Calculated properties

At the r²SCAN+rVV10 level, MgRuSn4 in I4/mcm shows a cell volume per atom of 21.4 Å3/atom. In experiments on it, the volume is 21.21 Å³/atom (diffraction).
At the DFT-r2SCAN level, YMn2Si2 in I4/mmm shows a cell volume per atom of 15.8 Å3/atom.
At the r²SCANh level, TlLaS<sub>2</sub> in R-3m shows a cell volume per atom of 29.4 Å3/atom.
According to DFT-r2SCAN, chalcopyrite CdSnSb<sub>2</sub> has a cell volume per atom of 35.0 Å3/atom.
According to DFT-r2SCAN, rock salt baria has a cell volume per atom of 21.3 Å3/atom.
At the r²SCAN+rVV10 level, MgAg2SiTe4 in I-4 shows a cell volume per atom of 30.7 Å3/atom.
At the r²SCAN+rVV10 level, Mg2Al2S5 in P-3m1 shows a cell volume per atom of 19.9 Å3/atom.
At the DFT-r2SCAN level, Mn5Co6Ge in P-3m1 shows a cell volume per atom of 11.5 Å3/atom.
At the DFT-r2SCAN level, FeCo<sub>4</sub>Al in C2/m shows a cell volume per atom of 11.4 Å3/atom.
At the r²SCAN+rVV10 level, MgZn<sub>3</sub>Te<sub>4</sub> in I-42m shows a cell volume per atom of 29.5 Å3/atom.
According to DFT-r2SCAN, Ti<sub>2</sub>V<sub>2</sub>C<sub>3</sub> in C2/m has a cell volume per atom of 10.8 Å3/atom.
At the DFT-r2SCAN level, oP10-chromium tetraboride shows a cell volume per atom of 7.3 Å3/atom. In experiments on CrB4 (Immm), the volume is 7.45 Å³/atom (diffraction).
According to r²SCAN+rVV10, LaAg<sub>2</sub>Bi<sub>2</sub> in P4/nmm has a cell volume per atom of 27.2 Å3/atom.
According to r²SCAN+U, Cs<sub>2</sub>VF<sub>6</sub> in Cmcm has a cell volume per atom of 18.3 Å3/atom.
At the DFT-r2SCAN level, beta-tin(II) tetraborate shows a cell volume per atom of 8.5 Å3/atom.
At the DFT-r2SCAN level, Cu3NdBa2O6 in P4/mmm shows a cell volume per atom of 15.0 Å3/atom.
According to DFT-r2SCAN, PtAg<sub>3</sub> in Pm-3m has a cell volume per atom of 16.6 Å3/atom.
According to DFT-r2SCAN, BaBe<sub>3</sub>O<sub>4</sub> in P-62c has a cell volume per atom of 10.8 Å3/atom.
At the DFT-r2SCAN level, Ca<sub>2</sub>Cu<sub>6</sub>As<sub>5</sub> in I4/mmm shows a cell volume per atom of 17.1 Å3/atom.
According to DFT-r2SCAN, Fe<sub>6</sub>AlGe in P4/mmm has a cell volume per atom of 12.1 Å3/atom.
According to DFT-r2SCAN, Ba2CuOsO6 in I4/m has a cell volume per atom of 13.4 Å3/atom.
At the DFT-r2SCAN level, CsCu<sub>4</sub>S<sub>3</sub> in P4/mmm shows a cell volume per atom of 18.9 Å3/atom.
According to r²SCAN+U, CuZnP<sub>4</sub>O<sub>12</sub> in C2/c has a cell volume per atom of 11.7 Å3/atom.
At the DFT-r2SCAN level, CaZn<sub>2</sub>P<sub>2</sub> in P-3m1 shows a cell volume per atom of 19.0 Å3/atom. As measured, CaZn2P2 (P-3m1) has a volume of 19.31 Å³/atom (diffraction).